{"formula": "SnHfS2Se2", "sg": "C2/m", "case": "antimony on the tin site (SbSn) (next to 4 S and 2 Se), substituted fraction x = 1/4", "xc": "r²SCAN+D3(BJ)", "remark": "doubtful: the moment doesn't fit the electron count, so bands are partly filled on this k-mesh", "net spin moment of the cell [μB]": 0.556, "largest spin moment on one atom [μB]": 0.087}
{"formula": "InGa4Al3As8", "sg": "Pm", "case": "Be substituting for Al (site 1 of 3), 1 in 6", "xc": "HSE", "calculated widest gap near the Fermi level [eV]": 1.404, "calculated gap between filled and empty levels [eV]": 0.000}
{"formula": "Zn2IrTi(110)", "sg": "F-43m", "case": "10.8 Å thick film", "xc": "r²SCAN+SOC", "remark": "doubtful: the cell's symmetry or starting geometry may have kept it from a lower structure", "work function [eV]": 4.48}
{"formula": "Ba5Se4Te", "sg": "Immm", "case": "(100) surface, 9.4 Å film", "xc": "GGA-PBEsol", "electron affinity [eV]": 2.26}
{"formula": "AuPd(100)", "sg": "Pmma", "case": "7.0 Å thick film", "xc": "r²SCAN", "density of states within about 0.2 eV of the Fermi level [states/eV per atom]": 0.781}
{"formula": "AlGa2La4(10-11)", "sg": "R-3m", "case": "8.8 Å thick film", "xc": "GGA-PBEsol", "calculated band gap [eV]": 0.00}
{"formula": "Co6Ti7", "sg": "R-3m", "xc": "GGA-PBEsol", "volume [Å³ per atom]": 12.9}
{"formula": "Ir12CoNi2", "sg": "I4/m", "xc": "vdW-DF-cx", "density of states within about 0.4 eV of the Fermi level [states/eV per atom]": 1.173, "spin polarisation near the Fermi level [%]": -2.23, "largest spin moment on one atom [μB]": 1.230}
{"formula": "ZnCu2GeS2Se2", "sg": "Fmm2", "experimental value": "ZnCu2GeS2Se2 (alloy, I-4): band gap 1.69 eV (film, external quantum efficiency edge)", "xc": "HSE", "calculated widest gap near the Fermi level [eV]": 1.164, "calculated gap between filled and empty levels [eV]": 1.164}
{"formula": "Cs2Po5(001)", "sg": "C2/m", "case": "15.9 Å thick film", "xc": "r²SCAN", "electron affinity [eV]": 3.10}
{"formula": "ordered Hf0.5Zr0.5S2", "case": "neutral vacancy on the zirconium sublattice (VZr) in a sheet, calculated in a cell of 24 atoms", "xc": "r²SCAN", "height between the outermost atoms [Å]": 3.781, "mean outward shift of the defect site's first shell of neighbours [Å]": -0.295, "largest shift of a host atom [Å]": 0.763}
{"formula": "hafnon (HfSiO4)", "case": "gold on the hafnium site (AuHf), substituted fraction x = 1/8", "experimental value": "undoped HfSiO4 (amorphous): band gap 6.0 eV", "xc": "r²SCAN", "calculated widest gap near the Fermi level [eV]": 4.112, "calculated gap between filled and empty levels [eV]": 0.179}
{"formula": "Sr2ZnPAs", "sg": "P21/m", "case": "(100) surface, 14.1 Å film", "xc": "SOGGA", "electron affinity [eV]": 2.55}
{"formula": "CsNaSe", "sg": "P4/nmm", "case": "neutral H interstitial, 24-atom cell", "xc": "LAK", "net spin moment of the cell [μB]": 1, "largest spin moment on one atom [μB]": 0.220}
{"formula": "Bi2RhY(100)", "sg": "P4/nmm", "case": "11.3 Å thick film", "xc": "GGA-PBEsol", "surface energy [J/m²]": 0.79}
{"formula": "AlSc2Y", "sg": "P4mm", "xc": "WC", "density of states within about 0.2 eV of the Fermi level [states/eV per atom]": 1.219, "mean Fermi velocity [10⁵ m/s]": 1.993}